Simulation summary

Calculations on V3Co [Pm-3n] (-1% biaxial strain in the (110) plane) with r²SCAN+rVV10 yield a theoretical band gap of 0.00 eV.

Calculations on BaPdGa [P21/c] with GAM (remark: doubtful: it includes the strain energy of another functional's geometry) yield a formation energy of -0.38 eV per atom.

With DFT (LDA), we obtain for hexagonal La2O2S (uniaxially strained by -3% along [1-100]) a volume of 18.8 Å³ per atom. In experiments on unstrained La2O2S (P-3m1), the volume is 19.70 Å³/atom (diffraction).

With DFT-PBEsol, we obtain for ZrPt4Au4 [I4/mmm] a density of states within about 0.2 eV of the Fermi level of 0.279 states/eV per atom.

With DFT (r2SCAN), we obtain for LaInSeTe [R3m] a mean electron effective mass of 0.89 electron masses.

With vdW-DF-cx, we obtain for tetradymite-type Sb2SeTe2 a volume of 31.0 Å³ per atom. In experiments on it, the volume is 30.32 Å³/atom (302 K, diffraction).

With DFT (r2SCAN), we obtain for Ca4As2ClI [R-3m] (R-3m order with 40% unlike pairs) a volume of 28.9 Å³ per atom.

With TM, we obtain for BaAuAg [C2/m, monoclinic] a theoretical band gap of 0.00 eV.

Calculations on HoKSe2 [R-3m] with DFT (r2SCAN) yield a largest spin moment on one atom of 3.847 μB.

With DFT-PBEsol, we obtain for HfV2CrN4 [Cmmm, orthorhombic] (same cell size and shape as TiV2CrN4) (remark: doubtful) a density of states within about 0.2 eV of the Fermi level of 0.711 states/eV per atom and a largest spin moment on one atom of 1.498 μB.

With DFT-PBEsol, we obtain for Y4Ag2ZnGa [R-3m, rhombohedral] a formation energy of -0.42 eV per atom.

With DFT (r2SCAN), we obtain for Lu4CO3 [Cmmm] (-1.5% biaxial strain in the (001) plane) a theoretical band gap of 0.00 eV.